First-principles data

Crystal	Space group	System	Theory	Remark	Result	experimental value
Nb2C	P-3m1	-	phonons alone in r2SCAN, at 300 K	-	electron mean free path λ at 300 K (r2SCAN) 13.0 nm	-
trigonal Ni₂ZnSi₂	#164	-	r2SCAN meta-GGA	-	density 6.37 g/cm³; energy above the convex hull of competing phases 17 meV atom⁻¹; cohesive energy 4.40 eV atom⁻¹; DOS at the Fermi level 0.22 per eV per atom	-
CuVSbO6	Pc	temperature: 300	Boltzmann equation in PET-OMat, on a structure that the potential relaxed and DFT didn't	without scattering by spins	κ_L along b at 300 K (BTE, MLIP) 3.36 W m-1 K-1; c-axis κ_lat at 300 K from Boltzmann transport with a machine-learned force field 3.71 W m-1 K-1	-
kesterite Cu₂ZnSnS₄	-	temperature: 300	Boltzmann equation in the hybrid HSE06	-	direction-averaged lattice thermal conductivity κ_lat at 300 K from the HSE06 phonon BTE 8.52 W m-1 K-1; lattice contribution to the thermal conductivity at 300 K, minimized over direction (Boltzmann equation, HSE06 hybrid functional) 8.33 W m-1 K-1; lattice thermal conductivity anisotropy ratio κ_max/κ_min at 300 K (BTE, HSE06) 1.07; average phonon linewidth-to-frequency ratio at 300 K from the Boltzmann transport equation with HSE06 2.80 %; coherence fraction κ_C/κ_L at 300 K (HSE06, BTE) 2.00 %	thermal conductivity = 5.1 W/(m K) (single crystal, 295 K, 3-omega method)